Computed values

Crystal & Symmetry & Case & Theory & Remark & Highest optical phonon frequency at Γ [cm^-1] & measured \\
\hline
Pb2Cd2SSe3 & R3m & - & SevenNet-l3i5 (machine-learned potential) & without LO-TO splitting & 206 & - \\
Ba3Sb2O8 & No. 166 & (0001) plane strained biaxially by +1.2% & r2SCAN meta-GGA & without LO-TO splitting & 774 & - \\
SiF4 (silicon tetrafluoride) & No. 217 & under an applied pressure of 2 GPa & DFT-LDA & without LO-TO splitting & 940 & - \\
Ga4N3As & P3m1 & +3% uniaxial strain along [1-100], other dimensions held & r2SCAN meta-GGA & without LO-TO splitting & 637 & - \\
BaZnMgTe3 & No. 63 & - & DFT (PBEsol) & without LO-TO splitting & 285 & - \\
Ba2As & No. 139 & +3% biaxial strain in (100), no Poisson relaxation & HSE06 hybrid DFT & without LO-TO splitting & 122 & - \\
WGe & No. 198 & - & DFT (PBEsol) & without LO-TO splitting & 298 & - \\
CaAuAl4Ge2 & No. 166 & - & r2SCAN meta-GGA & without LO-TO splitting & 318 & - \\
zinc-blende aluminum nitride & - & - & BEEF-vdW & without LO-TO splitting & 639 & AlN (F-43m): highest zone-centre phonon 646 cm⁻¹ (film, infrared spectroscopic ellipsometry) \\
Cd2HfZn3 & No. 123 & - & HSE06 hybrid DFT & without LO-TO splitting & 166 & - \\
Ga2S3 (gallium(III) sulfide) & No. 167 & - & DFT (PBEsol) & without LO-TO splitting & 363 & Ga2S3 (Cc): highest zone-centre phonon 407 cm⁻¹ (powder, Raman scattering) \\
TiNb6In & No. 200 & - & DFT (PBEsol) & without LO-TO splitting & 249 & - \\
AlInN2 & No. 115 & +3% uniaxial deformation along [100] & SOGGA11 & without LO-TO splitting & 620 & - \\
Pt5Cd & P4/mmm & - & HSE12 & without LO-TO splitting & 189 & - \\
hexagonal diamond Si & P63/mmc & +0.75% biaxial strain in the (0001) plane & SCC-DFTB (tight binding) & without LO-TO splitting & 505 & unstrained Si (4-layer polytype, P63/mmc): highest zone-centre phonon 516 cm⁻¹ (powder, Raman at room temperature) \\
Li2CoSnS4 & No. 121 & - & DFT (PBEsol) & without LO-TO splitting & 387 & - \\
Rb2AuBr3Cl & No. 38 & - & MACE-MPA-0 (machine-learned potential) & without LO-TO splitting & 201 & - \\
Al2S3 & Pbcn & - & HSE06 hybrid DFT & without LO-TO splitting & 446 & - \\
ZnTlAlSe3Te & P1 & - & PET-MAD-S 1.6 (machine-learned potential) & without LO-TO splitting & 345 & - \\
CsKBrI & No. 160 & +1% uniaxial deformation along [0001] & r2SCAN meta-GGA & without LO-TO splitting & 113 & - \\
Ba2WO5 & No. 62 & uniaxially strained by +3% along [001], zero transverse strain & DFT (PBEsol) & without LO-TO splitting & 820 & - \\
YNb2B6 & P6/mmm & - & MACE-MPA-0 (machine-learned potential) & without LO-TO splitting & 820 & - \\
TaNb2P3 & No. 44 & - & r2SCAN meta-GGA & without LO-TO splitting & 400 & - \\
SrGa4O7 & No. 15 & - & r2SCAN meta-GGA & without LO-TO splitting & 829 & - \\
MoRh3Ga2 & No. 123 & - & r2SCAN meta-GGA & without LO-TO splitting & 241 & - \\
MgZr3C & Pm-3m & - & HSE06 hybrid DFT & without LO-TO splitting & 582 & - \\
CaY2SnO6 & No. 146 & - & r2SCAN meta-GGA & without LO-TO splitting & 602 & - \\
ScMoN3 & No. 40 & (100) plane strained biaxially by +4.5% & DFT (PBEsol) & without LO-TO splitting & 884 & - \\
V5Pt & No. 65 & - & r2SCAN meta-GGA & without LO-TO splitting & 331 & - \\
La7In & Fm-3m & +4.5% uniaxial strain along [110] & PET-MAD-S 1.6 (machine-learned potential) & doubtful: this method may have relaxed the cell to another structure than the given one; without LO-TO splitting & 92 & - \\
RbHS & P21/m & -0.75% biaxial strain in the (010) plane & r²SCAN+D3(BJ)-ATM & without LO-TO splitting & 2660 & - \\
Y2ZrIn2 & No. 71 & - & DFT (PBEsol) & without LO-TO splitting & 187 & - \\